DFT results

TaLi3O4 (C2/m)
functional: PBEsol
calculated E_g: 2.64 eV
expt.: TaLi3O4 (alloy, Fm-3m): band gap = 4.65 eV

Zn2Pt3W (P4/mmm)
functional: r²SCAN+D3(BJ)-ATM
average DOS within approximately ±0.2 eV of the Fermi level: 0.389 states/eV per atom

Zn4SSeTe2 (R3m)
functional: AM05
m_h* (harmonic average over directions): 0.213 m_0

PtRu (P4/nmm)
functional: RPA@PBEsol
remark: doubtful: it includes the strain energy of another functional's geometry
formation energy per atom: -0.03 eV atom⁻¹